Simulation summary

Task: estimate the BLYP result for orthorhombic Al8 Ir1 Ni2 Pt1 Rh4 (space group Imm2) (-1.5% axial strain in the [001] direction).
Answer: density of states within about 0.4 eV of the Fermi level 0.469 states/eV per atom

Task: estimate the optB88-vdW result for Au8In3Sn (space group R3m).
Answer: density of states within about 0.4 eV of the Fermi level 0.411 states/eV per atom

Task: estimate the rev-vdW-DF2 result for monoclinic Ga2 Ni1 S4 (space group C2/m) (under biaxial strain of -4.5% in the (001) plane, other dimensions fixed).
Answer: density of states within about 0.4 eV of the Fermi level 0.292 states/eV per atom, largest spin moment on one atom 0.863 μB, energy relative to the unstrained cell 41.36 meV/atom and mean in-plane stress, positive in tension -8.101 GPa

Q: What does r2SCAN+D3(BJ) give for Hf2ZrNbS8 (space group P3m1) (at 8 GPa)?
A: The density of states within about 0.4 eV of the Fermi level is 0.220 states/eV per atom.

Task: estimate the HSE06 hybrid DFT result for WMoCo8Al2 (space group P3m1).
Answer: density of states within about 0.4 eV of the Fermi level 0.379 states/eV per atom, spin polarisation near the Fermi level -8.24 % and largest spin moment on one atom 2.035 μB

Task: estimate the r2SCAN meta-GGA result for orthorhombic Cu2 Ge1 Se3 (space group Fdd2) (at a pressure of 6 GPa).
Answer: density of states within about 0.4 eV of the Fermi level 0.088 states/eV per atom

Q: What does r2SCAN meta-GGA give for orthorhombic Cr3 N4 Nb4 W1 (space group Amm2)?
A: The density of states within about 0.4 eV of the Fermi level is 0.349 states/eV per atom.

Q: What does rVV10 give for orthorhombic Ba1 In2 (space group Imma)?
A: The density of states within about 0.4 eV of the Fermi level is 0.352 states/eV per atom.

Q: What does r2SCAN+rVV10 give for trigonal Se3 Te1 W1 Zr1 (space group P-3m1) (at the lattice parameters of WMoSe3Te)?
A: The density of states within about 0.4 eV of the Fermi level is 0.234 states/eV per atom.

Task: estimate the r2SCAN meta-GGA result for tetragonal Ba1 O6 Ta4 (space group P4/mmm).
Answer: density of states within about 0.4 eV of the Fermi level 0.182 states/eV per atom, shear modulus (Hill average) 135.3 GPa, Young's modulus (Hill average) 336.9 GPa, elastic constant C11 494.8 GPa, elastic constant C12 107.5 GPa and elastic constant C13 115.6 GPa

Q: What does r2SCAN meta-GGA give for hexagonal Te4 Ti3 (space group P63/m)?
A: The density of states within about 0.4 eV of the Fermi level is 0.706 states/eV per atom.

Q: What does AM05 give for CrV2MoN4 (space group P-3m1) (P-3m1 order with 18% unlike pairs)?
A: The density of states within about 0.4 eV of the Fermi level is 0.393 states/eV per atom.

Task: estimate the HISS result for ZrPd6Ga (space group Amm2) (+1% biaxial strain in the (001) plane).
Answer: density of states within about 0.4 eV of the Fermi level 0.186 states/eV per atom

Task: estimate the HSE06 hybrid DFT result for tetragonal Co1 Fe1 Ga1 Ru1 (space group P42/mmc).
Answer: density of states within about 0.4 eV of the Fermi level 0.304 states/eV per atom, spin polarisation near the Fermi level -26.35 % and largest spin moment on one atom 3.345 μB

Task: estimate the HSE06 hybrid DFT result for tetragonal Ge1 Ni9 Sb2 (space group P4/mmm) (-2% axial strain in the [001] direction).
Answer: density of states within about 0.4 eV of the Fermi level 0.421 states/eV per atom, energy relative to the unstrained cell 2.587 meV/atom and uniaxial stress, positive in tension -3.241 GPa

Q: What does HSE06+D3(BJ) give for trigonal Nb1 Pt3 S4 Se4 (space group P3m1) (at a pressure of 1 GPa)?
A: The density of states within about 0.4 eV of the Fermi level is 0.180 states/eV per atom.

Task: estimate the DFT (PBEsol) result for MnPd8 (space group I4/mmm) (spins alternating (001) planes).
Answer: density of states within about 0.4 eV of the Fermi level 1.281 states/eV per atom and largest spin moment on one atom 3.882 μB

Q: What does r2SCAN meta-GGA give for CoIn2 (space group Fddd)?
A: The density of states within about 0.4 eV of the Fermi level is 0.870 states/eV per atom.

Task: estimate the r2SCAN meta-GGA result for tetragonal Hf1 O4 V1 (space group I41md) (+1.5% axial strain in the [100] direction).
Answer: density of states within about 0.4 eV of the Fermi level 0.247 states/eV per atom, spin polarisation near the Fermi level 99.95 %, largest spin moment on one atom 1.051 μB, energy relative to the unstrained cell 3.002 meV/atom and uniaxial stress, positive in tension 6.053 GPa

Q: What does MS-PBEl give for triclinic ordered HgSnAs0.5Sb1.5 (space group P1)?
A: The density of states within about 0.4 eV of the Fermi level is 0.111 states/eV per atom.

When As1 Li1 Mn1 (P4/nmm) is measured, the ordered moment is 3.72 μB (for Mn, at 1.6 K, by neutron diffraction, on a powder).
Task: estimate the DFT-LDA result for tetragonal As1 Li1 Mn1 (space group P4/nmm).
Answer: density of states within about 0.4 eV of the Fermi level 0.375 states/eV per atom and largest spin moment on one atom 3.184 μB

Task: estimate the mBEEF result for Pd3TaTeSe7 (space group Pm) (+1.2% uniaxial strain along [001]).
Answer: density of states within about 0.4 eV of the Fermi level 0.360 states/eV per atom

Q: What does HISS give for tetragonal As1 Mn1 Ru2 (space group P4/mmm) (two-up, one-down spin sequence)?
A: The density of states within about 0.4 eV of the Fermi level is 0.359 states/eV per atom, the spin polarisation near the Fermi level is 17.86 % and the largest spin moment on one atom is 4.112 μB.

Task: estimate the DFT-LDA result for AgAu5In4Sb4 (space group P-1) (at 1.5 GPa).
Answer: density of states within about 0.4 eV of the Fermi level 0.373 states/eV per atom